Calculated properties

With GGA-PBE, we obtain for a (10-10) film of titanium (t ≈ 11 Å, outermost Ti atoms replaced with Al) a workfunction of 4.40 eV.
Calculations on an orthorhombic Fe3NiB2(1 1 0) slab in Fmm2 (7.2 Å thin film) with GGA-PBE yield a density of states within about 0.2 eV of the Fermi energy of 0.665 states/eV per atom, a spin polarization near the Fermi level of -32.44 % and a maximum spin magnetic moment on a single atom of 2.649 μB.
With GGA-PBEsol, we obtain for an orthorhombic TaTiSi4(1 1 0) slab in F222 (4.1 Å thin film) a γ_surf of 2.18 J m⁻².
Calculations on a Bi atom occupying a Si lattice site (site 3 of 4) in triclinic silica in P1 (12.5% Bi doping) with HSE06@PBE yield a computed largest gap near E_F of 4.353 eV, a computed gap between the highest occupied and lowest unoccupied levels of 1.641 eV, a net μ_spin per cell of 1 μB and a maximum spin magnetic moment on a single atom of 0.189 μB. As measured, undoped SiO2 (phase not stated) has a band gap of 9.0 eV (indirect).
Calculations on a tetragonal barium peroxide(0 0 1) slab in I4/mmm (10.3 Å thin film) with GGA-PBE (remark: doubtful: it includes the strain energy of another functional's geometry) yield a γ_surf of 0.20 J m⁻².
With GGA-PBE, we obtain for an orthorhombic HfIrSi2(1 1 0) slab in Pmn2_1 (9.9 Å thin film) a γ_surf of 1.32 J m⁻².
Calculations on a sheet of orthorhombic germanium selenide (N = 3 layers) with r²SCAN+rVV10 yield a valence band maximum below the vacuum level of 4.95 eV. As measured, GeSe (orthorhombic layered, Pnma) has an ionisation energy of 5.48 eV (XPS).
Calculations on a monoclinic NiZnS4(0 1 0) slab in P2_1/c (5.7 Å thin film) with r²SCAN yield a γ_surf of 0.31 J m⁻².
With DFT-LDA, we obtain for a MoPt2-type VNi2(1 0 0) slab (7.5 Å thin film) a workfunction of 4.65 eV.
Calculations on a rhombohedral IGZO(11-20) slab in R3m (8.2 Å thin film) with GGA-PBE (remark: doubtful: it includes the strain energy of another functional's geometry) yield a γ_surf of 1.05 J m⁻².
Calculations on SiSn in P1 with revPBE yield a computed gap between the highest occupied and lowest unoccupied levels of 0.000 eV.
Calculations on NbW3Se8 in Pmm2 with LAK yield a density of states within about 0.4 eV of the Fermi energy of 0.249 states/eV per atom.
With LAK, we obtain for a neutral Cs vacancy in Cs2SrV4O12 in P4/mmm (38-atom cell, from the pure elements) (remark: doubtful: it includes the strain energy of another functional's geometry) a ΔE_f of 6.10 eV.
Calculations on the (100) surface of AlSb in I-4m2 (8.2 Å film) with DFT-LDA yield a density of states within about 0.2 eV of the Fermi energy of 0.479 states/eV per atom.
With HSE06@PBE, we obtain for monoclinic Bi3SbTe6 in Pm a computed band gap E_g of 0.69 eV.
With GGA-PBEsol, we obtain for rhombohedral Ga2AlInO6 in R3 an effective mass of electrons of 0.23 mₑ.